GGA-PBE predicts that Ta2O5 in Pbam has a calculated lowest direct band-gap energy E_dir of 3.000 eV. Experiment gives Ta2O5 (Amm2) a band gap of 4.0 eV (powder, diffuse reflectance). GGA-PBEsol predicts that InScN2 in P3m1 (-1% uniaxial strain along [1-100]) has a calculated lowest direct band-gap energy E_dir of 1.406 eV. GW (G0W0@LDA) gives As2Ga3P in P3m1, #156 ([0001], [1-100] shear strain component = +2.25%) a calculated lowest direct band-gap energy E_dir of 0.859 eV. WC gives GeSi in P-3m1, #164 (remark: doubtful: the gap is so narrow that the bands may be crossed or inverted) a calculated lowest direct band-gap energy E_dir of 0.245 eV.